DFT results

ordered Sn0.25Ge0.75O2 (space group C2/m, monoclinic); TASK; mean electron effective mass: 0.26 m_e
ordered W0.5Mo0.5S2 (space group P-6m2, hexagonal), -3% biaxial strain in the (0001) plane; r²SCAN0; computed widest gap near the Fermi level: 2.322 eV; computed gap between filled and empty levels: 2.322 eV; vs observed: unstrained W0.5Mo0.5S2 (alloy, P63/mmc): band gap 1.4 eV (photoluminescence at ambient conditions)
ordered In0.5Ga0.5P (space group P3m1, trigonal), Ru at the Ga position (site 1 of 3), 1 of 9 replaced; PBEsol (remark: doubtful); net spin moment of the cell: 0.333 μB; largest spin moment on one atom: 0.151 μB
GaAlN2 (space group P3m1), under +1.6% of biaxial strain in the (0001) plane; PBEsol; computed widest gap near the Fermi level: 2.628 eV; computed gap between filled and empty levels: 2.628 eV
TiSi2O6 (space group C2, monoclinic), neutral Si-on-Ti antisite, relative to the pure elements, supercell of 36 atoms; RPBE (remark: doubtful: it includes the strain energy of another functional's geometry); formation energy: 0.91 eV
Li3Ga2 (0001) surface (space group R-3m, rhombohedral), t_film = 18.4 Å; PBE (remark: doubtful: it includes the strain energy of another functional's geometry); surface energy: 1.71 J/m2
Pb4TeSSe2 (100) surface (space group I4/mmm, tetragonal), t_film = 12.3 Å; r²SCAN+rVV10; ionization energy: 4.37 eV
Ti2TaNbRu4 (space group P4/mmm), neutral Ru-on-Ti antisite (site 2 of 2), 32-atom cell, from the pure elements; r2SCAN (remark: doubtful: it includes the strain energy of another functional's geometry); formation energy: 1.44 eV
ordered GaSe0.5S0.5 (space group P3m1, trigonal), nanosheet, 2 ML; PBE+D3(BJ); mean distance to the nearest neighbour: 2.409 Å; height between the outermost atoms: 12.56 Å; mean spacing of the layers: 7.837 Å
HfS2 (space group I-42d), (110) surface, 7.8 Å film; LDA (remark: doubtful: the cells may differ in a second way, such as a distortion that only some of them made, so their differences needn't come from the stated change); electron affinity: 5.09 eV
Ti3Mo4 (space group C2/m, monoclinic); EAM (force field); shear modulus (Hill average): 79.40 GPa; Young's modulus (Hill average): 206.2 GPa
ordered HgS0.5Te0.5 (space group R3m, rhombohedral), Se at the Te position, 1 of 7 replaced; PBE; substitution energy: -0.23 eV
Zr2Ti2Si3Ge (space group P1, triclinic), neutral O interstitial defect, relative to the pure elements, supercell of 32 atoms; PBEsol; formation energy: -2.02 eV
WTeO6 (space group P21, monoclinic); MACE-MPA-0 (machine-learned potential) (remark: doubtful); bulk modulus: 123 GPa
Ba2GeSe2TeS (space group Pm, monoclinic); r2SCAN (remark: doubtful); mean electron effective mass: 0.54 m_e
alpha-Bi2Pd (space group C2/m), (010) surface, 8.7 Å film; PW91; density of states within about 0.2 eV of the Fermi level: 0.540 states/eV per atom